| crystal | space group | case | theory | remark | result | experimental value |
|---|---|---|---|---|---|---|
| zinc-blende boron phosphide | F-43m, #216 | - | SCAN | - | atomic volume 12 Å3/atom | volume = 11.68 Å³/atom (diffraction) |
| Se<sub>3</sub>TeW<sub>2</sub> | - | freestanding sheet | HSE06 | doubtful | ionization potential 5.6 eV | - |